Calculated properties

β-Li3PO4 (Pmn21, orthorhombic), under uniaxial strain of -2% in the [100] direction; GW (G0W0 from PBEsol); calculated band gap: 9.0 eV [experiment: unstrained Li3PO4 (γ, Pnma): band gap 8.0 eV (single crystal)]
chalcopyrite MgSiP2 (I-42d); DFT-HSE06; calculated band gap: 2.0 eV [experiment: band gap 2.2 eV]
Au2CoMgB (P4/mmm, tetragonal); BEEF-vdW; calculated band gap: 0.0 eV
Ag3GeF7 (R3m); DFT-HSE06; calculated band gap: 2.7 eV
GaLaOSe2 (P4/nmm, tetragonal); PBE0; calculated band gap: 2.5 eV
GaAgS2 (P3m1, trigonal); DFT-PBEsol; calculated band gap: 0.7 eV [experiment: GaAgS2 (I-42d): band gap 2.73 eV]
In3LiSb2Te2 (P-4m2, tetragonal); SCAN+rVV10; calculated band gap: 0.4 eV
LaTiNi2Ge2 (P-3m1), +1% biaxial strain in the (0001) plane; AM05; calculated band gap: 0.0 eV
CdNa2GeSe3Te (Cm, monoclinic), using the Ag2CdGeSe3Te cell parameters; DFT-HSE06; calculated band gap: 1.8 eV
Ti2Ca3O7 (I4/mmm, tetragonal); DFT-HSE06; calculated band gap: 3.4 eV [experiment: Ti2Ca3O7 (Cmc21): band gap 3.94 eV (single crystal, 300 K, optical absorption)]
Al2Mn3PdZr2 (P3m1, trigonal), under biaxial strain of +0.8% in the (10-10) plane; DFT-HSE06; calculated band gap: 0.0 eV
quaternary Heusler CoFeCrGe (F-43m, cubic); HSE12s; calculated band gap: 0.0 eV
CuV (P4/mmm, tetragonal); HISS; calculated band gap: 0.0 eV
NiCo2HfO6 (R3), +2.4% biaxial strain in the (0001) plane; DFT-HSE06; calculated band gap: 2.8 eV
C8H6O2 (P21/c); GW (G0W0 from PBEsol); calculated band gap: 5.0 eV
In3Al2PSb4 (Cm), +4.5% shear strain between [010] and [001]; DFT-PBEsol; calculated band gap: 0.2 eV